First-principles data

crystal, space group, case, functional, remark, result, observed
BaV2F6, No. 194, -, r²SCAN+U, -, energy of formation -3.3 eV per atom, -
Ti3As2Se, No. 194, -, r2SCAN, -, density 5.81 g/cm³; energy above competing phases 39 meV/atom; cohesive energy 4.82 eV/atom; states at Fermi level 0.69 per eV per atom, -
ordered Sc0.5Ga0.5N, No. 156, -, PBE, -, net moment 0.0 μB per atom, -
KCuHfSe3, Cmcm, "gap: HSE06, wavelength: 589, thickness: 500", "r²SCAN+rVV10 with independent particles and HSE06's gap, where absorption reaches 1 per μm", "by direct transitions alone, 0.08 eV above the indirect gap", photon energy at which absorption reaches 1 per μm 1.19 eV, -
NiMn2Cl6, No. 10, transition: Curie, r²SCAN+U fit to orders, -, Curie-Weiss temperature by the fit to orders -21 K, -
Cs6RbPdTe2, P-1, -, PBE, -, net moment 0.0 μB per atom, -
Li5Cu10Al2Si3, No. 139, -, r2SCAN, -, net moment 0.0 μB per atom, -
scandium chromite, No. 161, "double counting: following, kelvin: 600", PBEsol+DMFT at 600 K, -, "magnetic ions' share of the states at the poorer edge of the gap by DMFT, taken as 0 if there is no gap or a wide band sets it 75 %; mean lasting moment of the Cr atoms by DMFT 2.9 μB", -
SrBiAs2, No. 12, -, r2SCAN, -, density 6.42 g/cm³; energy above competing phases 81 meV/atom; cohesive energy 3.07 eV/atom; states at Fermi level 0.11 per eV per atom, -
Sr2Sb2O2Se3, No. 12, -, r2SCAN, -, density 5.29 g/cm³; energy above competing phases 6 meV/atom; cohesive energy 4.11 eV/atom, -
Mn3Ni2Be4Tl, No. 139, -, r²SCAN+rVV10, -, energy of formation -0.1 eV per atom, -
BaFe2Se4, No. 97, -, r2SCAN, -, largest atomic moment 3.37 μB; magnetisation 0.00 T; lead of parallel spins over the best other order -535 meV per magnetic atom, "BaFe2Se4 (I4/m): ordered moment = 2.09 μB (for Fe, at 2 K, by neutron diffraction, on a powder)"